Computed values

Ti₄RhCu [Cmmm] by r²SCAN+SOC => average volume per atom 15 Å³/atom
NaCl-type baria, -1.2% (001) biaxial strain by SevenNet-l3i5 (machine-learned potential) => average volume per atom 22 Å³/atom
SrAuSi [I4̄m2] by HSE06 => average volume per atom 25 Å³/atom
Mo8Pd [I4/mmm] by HSE06 => average volume per atom 15 Å³/atom
VMoC₂ [R3m] by HSE12s => average volume per atom 9 Å³/atom
LaZrAg₂Sb₂ [P3̄m1] by r2SCAN => average volume per atom 24 Å³/atom
VWSi₂C₄ [P3m1] by r2SCAN => average volume per atom 11 Å³/atom
Sr₂CuSn₃ [Cm] by MACE-MPA-0 (machine-learned potential) => average volume per atom 28 Å³/atom
Ga₄Si [I4/m] by LDA => average volume per atom 17 Å³/atom
Ga₂Al₃ [R3̄m] by r2SCAN => average volume per atom 16 Å³/atom
SnTe [Pnma] by LDA => average volume per atom 30 Å³/atom [experimental value: SnTe (Fm-3m): volume 31.11 Å³/atom (diffraction)]
ZnPb₃S₄ [C2/m] by r2SCAN (remark: doubtful: it relaxed to a cell whose proportions differ from the given one's by over 8%) => average volume per atom 26 Å³/atom
zinc-blende magnesium selenide [F4̄3m], +2.4% (111) biaxial strain by LDA => average volume per atom 26 Å³/atom
zirconium disulphide (ZrS₂) [R3̄m], -0.5% (0001) biaxial strain by rVV10 => average volume per atom 23 Å³/atom
Sr₂RuRhFe₂Si₄ [C222] by MACE-MPA-0 (machine-learned potential) => average volume per atom 18 Å³/atom
Hg₃S₂Se [Cmc2₁] by HSE06 => average volume per atom 27 Å³/atom
rutile tin(IV) oxide, -3.6% (100) biaxial strain by PBEsol => average volume per atom 12 Å³/atom [experimental value: unstrained SnO2 (P42/mnm): volume 11.97 Å³/atom (diffraction)]
Ti4WCo3 [P4/mmm] by SevenNet-l3i5 (machine-learned potential) => average volume per atom 14 Å³/atom
Be₄ZnCdSe₆ [P1] by OFR2 => average volume per atom 19 Å³/atom
Ta₆Cd₃Ag [Amm2] by PBEsol => average volume per atom 18 Å³/atom
GaAl₃As₄ [Cm] by PET-OMAD-S (machine-learned potential) => average volume per atom 23 Å³/atom
OsGaCl₆ [R3̄m] by r²SCAN+rVV10 (remark: not the ground state) => average volume per atom 31 Å³/atom
B2 IrAl, +1.5% (110) biaxial strain by r2SCAN => average volume per atom 14 Å³/atom
MgAuPdZn [F4̄3m] by WC => average volume per atom 15 Å³/atom